Within SCAN, BeMg3Te3S in Cm (remark: doubtful: it includes the strain energy of another functional's geometry) is found to have a formation energy of -0.97 eV/atom.
Within PET-MAD-S 1.6 (machine-learned potential), tetragonal LaCdZnAl2 in I-4m2 is found to have a formation energy of -0.40 eV/atom.
Within r2SCAN+SOC, monoclinic ordered ZnSe0.75Te0.25 in Cm (remark: doubtful: it includes the strain energy of another functional's geometry) is found to have a formation energy of -0.75 eV/atom.
Within GGA-PBEsol, Pb5Si3 in P-43m is found to have a formation energy of 0.46 eV/atom.
Within r²SCAN, tetragonal BeAg2TiS4 in I-42m is found to have a formation energy of -0.85 eV/atom.
Within r²SCAN, tetragonal TlNbO3 in P4mm is found to have a formation energy of -2.34 eV/atom.
Within HSE, tetragonal Hf2AuAg3 in P4mm (remark: doubtful: it includes the strain energy of another functional's geometry) is found to have a formation energy of -0.13 eV/atom.
Within r2SCAN+D3(BJ), CuAu-ordered CuGaS2 (remark: doubtful: it includes the strain energy of another functional's geometry) is found to have a formation energy of -0.75 eV/atom.
Within HSE, CuAl5 in C2/m is found to have a formation energy of -0.02 eV/atom.
monoclinic Ga4Al2N4SbP in Cm was studied in PBEsol+D3 (remark: doubtful: it includes the strain energy of another functional's geometry), where its formation energy equals -0.38 eV/atom.
cubic Hf3ZrIr4As4 in P-43m was studied in AM05, where its formation energy equals -0.89 eV/atom.
Within MACE-MPA-0 (machine-learned potential), orthorhombic InBiO4 in Cmcm is found to have a formation energy of -1.10 eV/atom.
monoclinic Au4H4SeS3 in Cm was studied in r2SCAN+D3(BJ), where its formation energy equals -0.13 eV/atom.
Within BEEF-vdW, rhombohedral Sn3C in R-3m is found to have a formation energy of 0.64 eV/atom.
orthorhombic Na3AlP2 in Ibam was studied in r2SCAN+D3(BJ)-ATM, where its formation energy equals -0.66 eV/atom.
trigonal LaYCu2Ge2 in P-3m1 was studied in rev-vdW-DF2 (remark: doubtful: it includes the strain energy of another functional's geometry), where its formation energy equals -0.68 eV/atom.
Within HSE, tetragonal Al2SbBi in I-42d (remark: doubtful: it includes the strain energy of another functional's geometry) is found to have a formation energy of -0.16 eV/atom.
Within MACE-MPA-0 (machine-learned potential), Al5InSbAs5 in Cm is found to have a formation energy of -0.15 eV/atom.
Rb2AuF in R-3m was studied in RPA@r2SCAN, where its formation energy equals -1.52 eV/atom.
Within PBEsol+D3, cubic Tl4AsBi3 in P-43m (remark: doubtful: it includes the strain energy of another functional's geometry) is found to have a formation energy of 0.23 eV/atom.
tetragonal GeS2 in P41212 was studied in SevenNet-0 (machine-learned potential), where its formation energy equals -0.28 eV/atom. Measurements on GeS2 (P21/c) find a formation enthalpy of -125 kJ/mol, or -0.431 eV per atom (at 298 K, by fluorine bomb calorimetry).
Within DFT-LDA, tetragonal Ca3GaN3 in P4/mmm (remark: doubtful: it includes the strain energy of another functional's geometry) is found to have a formation energy of -0.89 eV/atom.
rhombohedral Sc2Co3Al in R-3m was studied in TPSS (remark: doubtful: it includes the strain energy of another functional's geometry), where its formation energy equals -0.39 eV/atom.
Within MS1, In3NPSb in P3m1 is found to have a formation energy of 0.17 eV/atom.